PBE gives ScBN2 in R3m, rhombohedral an electron band mass of 1.26 m_e.

PBE+D3(BJ) predicts that ordered GaSe0.875S0.125 in P3m1, trigonal has a reciprocal of the direction-averaged inverse hole effective mass of 0.227 m_e.

PBE predicts that Nb2Ni3Ag in R-3m has a near-Fermi-level density of states (DOS, window half-width ≈ 0.2 eV) of 1.401 states/eV per atom, a spin polarisation in the vicinity of the Fermi level of -7.64 % and a maximum local spin moment of 0.393 μ_B.

GFN1-xTB (tight binding) gives NbW3S7Se in Pm (-1.5% uniaxial strain along [010]) a volume per atom of 16.8 Å³ per atom.

PBE predicts that the zirconium tungsten titanium silicide Zr2W3Ti3Si8 in Pmm2, orthorhombic (+1% uniaxial strain along [001]) has a volume per atom of 15.9 Å³ per atom.

PBE predicts that Cu3TeS3Cl in R3m, rhombohedral (-1.6% biaxial strain in the (0001) plane) has a cell length a of 7.319 Å, a cell parameter along the c axis of 10.45 Å, a density ρ of 4.622 g/cm3, a ⟨d_NN⟩ of 2.325 Å, a d_min(S–first shell) of 2.287 Å and a distance from sulfur to the furthest atom in its first coordination sphere of 2.428 Å. Experimentally, unstrained Cu3TeS3Cl (R3m) has a = 7.361, c = 10.401 Å (293 K, diffraction).

r2SCAN+rVV10 predicts that MoNbSe3S in P3m1, trigonal (remark: doubtful: it includes the strain energy of another functional's geometry) has a formation enthalpy of -0.91 eV atom⁻¹.

PBEsol gives the barium zirconium lead oxide Ba2ZrPbO6 in I4/m, tetragonal (+0.8% biaxial strain in the (001) plane) a computed band gap of 2.12 eV.

PBEsol predicts that TiNbSiGe in Pmm2 has a near-Fermi-level density of states (DOS, window half-width ≈ 0.2 eV) of 0.545 states/eV per atom.

GW (G0W0@PBEsol) predicts that rutile-type ZrO2 in P42/mnm has a computed band gap of 5.14 eV. In experiments on ZrO2 (phase not stated), the band gap is 5.6 eV.

PBE0 gives ordered W0.5Mo0.5Si2 in P2, monoclinic (+1.5% biaxial strain in the (100) plane) (remark: doubtful: the step to a band edge, which was taken from another method's bands, may not hold here) a computed E_g (direct) of 1.722 eV.

PBE gives K3NaCr2O8 in P-3m1 (-3% uniaxial strain along [0001]) (remark: without LO-TO splitting) a highest optical phonon frequency at Γ of 971 1/cm. In experiments on unstrained K3NaCr2O8 (P-3m1), the highest zone-centre phonon is 943.5 cm⁻¹ (powder, 297 K, infrared absorption).

r2SCAN+rVV10 gives the manganese zinc sulfide MnZnS2 in Cm, monoclinic (+0.5% biaxial strain in the (001) plane) a maximum local spin moment of 4.095 μ_B.

r2SCAN gives AlB2As3 in P-3m1, trigonal (at 4.5 GPa) a near-Fermi-level density of states (DOS, window half-width ≈ 0.4 eV) of 0.317 states/eV per atom.

PBEsol predicts that PbSnSi2Ge4 in Fmm2, orthorhombic (-4.5% biaxial strain in the (001) plane, other dimensions held) has a near-Fermi-level density of states (DOS, window half-width ≈ 0.2 eV) of 0.056 states/eV per atom, a strain energy of 50.91 meV atom⁻¹ and a mean biaxial stress (tension positive) of -7.767 GPa.

PBEsol predicts that the zirconium molybdenum nitride ZrMoN2 in C2/m, monoclinic (+0.8% biaxial strain in the (001) plane) has a strain energy of 1.592 meV atom⁻¹ and a mean biaxial stress (tension positive) of 3.247 GPa.

r2SCAN gives cubic V3Si (+1% biaxial strain in the (111) plane) (remark: without LO-TO splitting) a highest optical phonon frequency at Γ of 350 1/cm.

r2SCAN predicts that the Pt-Ni-Al compound PtNi3Al4 in P4/mmm, tetragonal has a volume per atom of 12.4 Å³ per atom.

rigid-ion Morse (force field) gives SnGeSi2O8 in P2/m, monoclinic (+3% uniaxial strain along [010]) a volume per atom of 9.6 Å³ per atom.

RPBE gives AlGaP2 in P3m1 a static relative permittivity of 11.5.

MACE-MPA-0 (machine-learned potential) gives ordered Mg0.4Cd0.6O in I-4m2, tetragonal a formation enthalpy of -1.76 eV atom⁻¹.

PBE gives Li2SeO4 in Cmcm, orthorhombic a reciprocal of the direction-averaged inverse hole effective mass of 2.353 m_e.

PET-OMat-S (machine-learned potential) gives the iridium palladium nickel silicide IrPdNiSi6 in Imm2, orthorhombic a volume per atom of 14.9 Å³ per atom.

PBEsol predicts that Co3Ni2Si10 in R-3m (remark: doubtful: it includes the strain energy of another functional's geometry) has a formation enthalpy of -0.54 eV atom⁻¹.